HSE06@PBE run on Cd5ZnSe6 (R3), neutral Se vacancy (site 1 of 4), 24-atom cell (remark: doubtful) finished: calculated largest energy gap near the Fermi level = 1.716 eV
r²SCAN+rVV10 run on TiNbCN (C2/m), (010) surface, 7.7 Å film finished: workfunction = 3.5 eV
r²SCAN+rVV10 run on Pt₄SSe₇ (Pm), arsenic-for-selenium substitution (site 5 of 5), doped with 14.3% arsenic finished: a-axis lattice constant = 4.939 Å, lattice parameter b = 7.471 Å, lattice parameter c = 6.477 Å, doped-site bond distance d_avg, averaged over the 3 nearest neighbours = 2.505 Å, relative change in mean atomic volume = -5.130 %
PBE0@PBE run on GeSiO₄(110) surface (I4₁md), film thickness 8.6 Å finished: calculated minimum direct energy gap = 5.659 eV
PBE run on Sn₂Pt₂SbS₇ (Pm), middle impurity pair (remark: doubtful: it includes the strain energy of another functional's geometry) finished: E_int of the pair (< 0 for attraction) = -0.253 eV
PBEsol run on L12 Pd3Fe (Pm-3m) finished: volume = 14 Å3/atom
PBE run on SnSi2O6 (C2) finished: volume = 15 Å3/atom
PET-MAD-S 1.6 (machine-learned potential) run on α-V2O5 (Pmmn), (010) surface, 11.6 Å film finished: surface formation energy = 0.7 J/m2
PBEsol run on Mg-Ag-Sn compound Mg₂AgSn₂ (I4₁/amd), (001) slab, film thickness 15.7 Å finished: mean NN distance = 2.800 Å, distance between the top and bottom atomic planes of the slab = 13.62 Å, minimum atomic pair distance r_min = 2.740 Å
PBEsol run on tantalum oxide Ta₂O₅ (Cmmm) finished: volume = 14 Å3/atom [lab value: Ta2O5 (Pmmm): volume 12.73 Å³/atom (diffraction)]
r²SCAN run on Ta₂W₂Mo₂As₅P (Cm) finished: DOS within ~0.4 eV of E_F = 0.423 states/eV per atom
r²SCAN run on Co-Pd compound CoPd (Pmmm), (110) slab, film thickness 6.4 Å (remark: doubtful: it includes the strain energy of another functional's geometry) finished: surface formation energy = 1.7 J/m2
PET-OMAD-S+D3(BJ) (machine-learned potential) run on monoclinic ZrO₂(001) surface (P2₁/c), film thickness 8.0 Å finished: surface formation energy = 1.9 J/m2 [lab value: ZrO2 (monoclinic, P21/c): mean surface energy 2.9 J/m² (surface enthalpy, hydrated surface, averaged over facets, calorimetry on nanoparticles)]
LDA run on TiO2, (110) film, about 10 Å thick, with Se for the outermost O (remark: doubtful) finished: DOS within ~0.2 eV of E_F = 0.302 states/eV per atom, DOS spin polarization near E_F = 18.94 %
rSCAN run on tantalum telluride TaTe₂ (P6₃/mmc), sheet, 2-layer stack finished: calculated electronic band gap = 0.0 eV [lab value: bulk TaTe2 (C2/m): band gap 0 eV (metallic, no gap)]
PET-OMAD-S (machine-learned potential) run on CsCl-type RuTi(110) surface, film thickness 17.2 Å finished: surface formation energy = 2.6 J/m2
AM05 run on Ru3Rh2NiAl6 (C2/m) finished: DOS within ~0.4 eV of E_F = 0.261 states/eV per atom
r²SCAN run on lutetium aluminum oxide LuAl₃O₆ (R3), neutral vacancy on the aluminum sublattice (site 2 of 3), cell size N_atoms = 40 finished: mean outward displacement of first-shell atoms from the defect site = 0.201 Å, maximum host-atom displacement Δr_max = 0.305 Å
HSEsol run on SnSi₃C₄ (R3m) finished: calculated minimum direct energy gap = 2.894 eV
RPBE+D3 run on BiSbSeTe₂ (R3m), sheet, 1-layer-thick film finished: conduction band minimum below the vacuum level = 4.3 eV
PBEsol run on Sn₃Ge₂Si (P3m1), neutral vacancy on the silicon sublattice, cell size N_atoms = 24 (remark: doubtful) finished: DOS within ~0.4 eV of E_F = 0.325 states/eV per atom
PBE run on InAl₂BSb₄(112̄0) surface (R3m), film thickness 4.2 Å finished: VBM depth below vacuum = 5.0 eV
PBE run on La2Cu2In (P4/mbm), (101) surface, 3.5 Å film finished: DOS within ~0.2 eV of E_F = 0.999 states/eV per atom
r²SCAN+rVV10 run on niobium tungsten telluride NbWTe₄ (P6̄m2) finished: DOS within ~0.4 eV of E_F = 0.440 states/eV per atom